Cs2I4Se (space group I4/mmm) | GGA-PBEsol | elastic stiffness c33 13.72 GPa | elastic stiffness c44 5.59 GPa | Poisson's ratio ν_H in the Hill approximation 0.251 | longitudinal sound velocity v_l (polycrystalline) 1.847 km s⁻¹ | S-wave velocity of the polycrystalline material 1.066 km s⁻¹ | Debye temperature from elastic constants 95.89 K
BSe (space group R-3m), +2% biaxial strain in the (0001) plane | HSE06+D3(BJ) | calculated energy gap 2.49 eV
Sr2Au3Ge (space group R-3m), +1.5% biaxial strain in the (0001) plane | SCAN | average DOS within approximately ±0.2 eV of the Fermi level 0.371 states/eV per atom
AlIr2Zn (space group P4/mmm) | HSE | enthalpy of formation -0.77 eV/atom
AgCuAl2Se4 (space group I-42m) | HSE | calculated lowest direct bandgap 1.784 eV | m_h* (harmonic average over directions) 0.424 m_e
AlO3Y (space group Pnma), uniaxial strain ε = +2.4% along [100] | r2SCAN+D3(BJ) | calculated lowest direct bandgap 6.299 eV
MoNi (space group Pmma) | HSE (remark: without LO-TO splitting) | ω_max(Γ) 253 cm⁻¹
BiCl6K2Li (space group R3), in the unit cell of LiAg2BiCl6 | r²SCAN (remark: without LO-TO splitting) | ω_max(Γ) 318 cm⁻¹
AlPd2Pt (space group P4/mmm) | LDA | enthalpy of formation -0.58 eV/atom
AgMgRbTe2 (space group I-4m2) | SCAN (remark: doubtful) | m_h* (harmonic average over directions) 0.865 m_e
GaGe2Sb (space group I-42d) | r²SCAN | average DOS within approximately ±0.2 eV of the Fermi level 0.011 states/eV per atom
ordered CdSn0.5Si0.5Sb2 (space group I-42m) | PBEsol+D3(BJ) | average DOS within approximately ±0.2 eV of the Fermi level 0.166 states/eV per atom
chalcopyrite AgAlSe2, uniaxial strain ε = +1% along [001] | HSE | mean atomic volume 24.8 Å³/atom; vs expt.: unstrained AgAlSe2 (I-42d): volume 23.83 Å³/atom (diffraction)
Mg3BN3 (space group P4/mmm), -1% biaxial strain in the (001) plane | GGA-PBEsol (remark: without LO-TO splitting) | ω_max(Γ) 1751 cm⁻¹
IrPt (space group R-3m), in the unit cell of IrRh | GGA-PBEsol | electron-phonon resistivity at 300 K 6.3 μΩ·cm
Au3MgZr2 (space group P4/mmm) | SevenNet-l3i5 (machine-learned potential) | lowest optical phonon frequency at Γ (imaginary shown as negative) 47.49 cm⁻¹